Simulation summary

Within DFT-PBE, Ti5NbC3N3 (space group P3m1) (-1% uniaxial strain along [1-100]) is found to have an a-axis lattice constant of 3.028 Å, a unit-cell edge length c of 15.06 Å, a mass per unit volume of 5.666 g/cm^3, an avg. NN distance rNN of 2.138 Å, a distance from titanium to the closest atom in its first coordination shell of 2.120 Å and a distance from Ti to its farthest first-shell neighbor of 2.167 Å.
Tl₂Cu₂SnS₄ (space group Ibam) (+2.4% (100) biaxial strain) was studied in DFT-PBEsol, where its atomic volume equals 22.3 Å^3/atom. Experiment gives unstrained Tl2Cu2SnS4 (Ibam) a volume of 22.58 Å³/atom (175 K, diffraction).
Within DFT-PBE, hexagonal close-packed Re (uniaxial [11̄00] strain of +0.8%) is found to have an atomic volume of 15.0 Å^3/atom. When unstrained Re (P63/mmc) is measured, the volume is 14.71 Å³/atom (diffraction).
Hg₅Se₂Te₃ (space group R3̄m) was studied in PET-MAD-S 1.6 (machine-learned potential), where its atomic volume equals 26.6 Å^3/atom.
Within DFT-PBE, BaCaZn₂Ge₂ (space group P6̄m2) is found to have a frequency of the lowest Γ-point optical mode (negative values denote imaginary frequencies) of 61.13 cm^-1.
Within rigid-ion Morse (force field), normal spinel Mg₂TiO₄ (at 7.5 GPa) is found to have an atomic volume of 10.4 Å^3/atom.
Within DFT (LDA), TiBNP (space group P6̄m2) is found to have a density of electronic states g(E) within roughly 0.2 eV on either side of the Fermi level of 0.249 states/eV per atom and a mean magnitude of the group velocity on the Fermi surface of 5.779 10⁵ m/s.
Within DFT-PBE, Cs3Sb2I9 (space group P-3m1) (+0.8% biaxial strain in the (0001) plane) is found to have an atomic volume of 49.9 Å^3/atom. When unstrained Cs3Sb2I9 (P-3m1) is measured, the volume is 45.73 Å³/atom (diffraction).
NiSi₂ (space group Fm3̄m) (uniaxial [110] strain of -1%) was studied in DFT (LDA), where its calculated band gap equals 0.00 eV.
Within DFT-r2SCAN, Pt₃Ni₃GeSi₂ (space group I4̄m2) ((001) in-plane biaxial strain of +1.5%, no out-of-plane cell relaxation) is found to have a calculated band gap of 0.00 eV.
MgZn₂O₃ (space group Cmc2₁) (uniaxial [010] strain of +1.6%) was studied in HSE06@PBE, where its calculated minimum direct band gap equals 3.043 eV. As measured, MgZn2O3 (alloy, P63mc) has a band gap of 3.99 eV (film, optical transmission).
Within DFT-PBE, In8HfSiO16 (space group P-1) (at 6 GPa) is found to have an electron band mass of 0.23 m_e.
HgPbAsBi (space group R3m) was studied in DFT-PBE, where its density of electronic states g(E) within roughly 0.2 eV on either side of the Fermi level equals 0.495 states/eV per atom and its mean magnitude of the group velocity on the Fermi surface equals 4.158 10⁵ m/s.
Ga₂NP (space group P3m1) was studied in PET-MAD-S 1.6 (machine-learned potential), where its atomic volume equals 15.5 Å^3/atom.
Within PET-OMAD-S (machine-learned potential), Au₃CuSn₄ (space group C2/m) (-2% (001) biaxial strain) is found to have an atomic volume of 21.1 Å^3/atom.
CdZnS₂ (space group P4̄m2) was studied in MACE-MPA-0 (machine-learned potential), where its atomic volume equals 23.0 Å^3/atom.
Within PW91, Mg₃ZnO₄ (space group Cmmm) is found to have a calculated minimum direct band gap of 3.484 eV.
SrCaZr2O6 (space group Imm2) was studied in DFT (LDA), where its atomic volume equals 13.0 Å^3/atom.
Mo₂SSeTe₂ (space group Cm) was studied in DFT (LDA), where its direction-averaged hole mass mh (harmonic mean) equals 1.404 m_e.
Within DFT-r2SCAN, Na₃NbS₄ (space group I4̄3m) is found to have an atomic volume of 22.6 Å^3/atom.
Within DFT (LDA), TlI (space group Fm3̄m) (+1% (001) biaxial strain) is found to have a ⟨ε∞⟩ of 5.705. In the lab, unstrained TlI (Cmcm) shows an electronic permittivity of 7.7 (square of refractive index, labelled sodium D line).
Within DFT (LDA), Hg2CuTi-type Mn₂CoGe (uniaxial [001] strain of +1%) is found to have a magnetization M of 0.75 μB/atom. In experiments on unstrained Mn2CoGe (F-43m), the saturation moment per atom is 0.7475 μB (polycrystal, 5 K, SQUID).
Mo2SeTe3 (space group P21/m) (+2.25% shear strain between [001] and [010]) was studied in r2SCAN+D3(BJ), where its avg. NN distance rNN equals 2.666 Å, its distance from molybdenum to the closest atom in its first coordination shell equals 2.509 Å and its distance from Mo to its farthest first-shell neighbor equals 2.868 Å.
Within DFT (LDA), AuSb₂GaTe₅ (space group P3̄m1) ([0001]–[11̄00] shear strain: +3%) is found to have a calculated band gap of 0.00 eV.
Within MACE-MPA-0 (machine-learned potential), MnFe₆Ni (space group P4/mmm) is found to have a frequency of the lowest Γ-point optical mode (negative values denote imaginary frequencies) of 121.1 cm^-1.
Within DFT-PBE, YCo4P12 (space group Im-3) is found to have a formation energy per atom of -0.55 eV/atom.
MnFe₃ (space group C2/m) (-1% (001) biaxial strain) was studied in MEAM (force field), where its atomic volume equals 11.8 Å^3/atom.
Within LDA (VWN), alpha-SnO (remark: doubtful: the gap is so narrow that the bands may be crossed or inverted) is found to have a calculated band gap of 0.02 eV. Experimentally, it has a band gap of 0.7 eV (indirect, optical absorption).
Ag₂PNS₄ (space group Cm) (+0.8% (001) biaxial strain) was studied in PBE+D3(BJ), where its atomic volume equals 18.7 Å^3/atom.
Within HSE06@PBE, HgZnS₂ (space group P6₃mc) (at 1.5 GPa) is found to have a calculated band gap of 1.41 eV.
Within DFT (LDA), Nb₃CN₂ (space group C2/m) is found to have a calculated band gap of 0.00 eV.
Within DFT-PBEsol, In2GaP3 (space group P3m1) (+1% biaxial strain in the (0001) plane) is found to have an electron band mass of 0.06 m_e.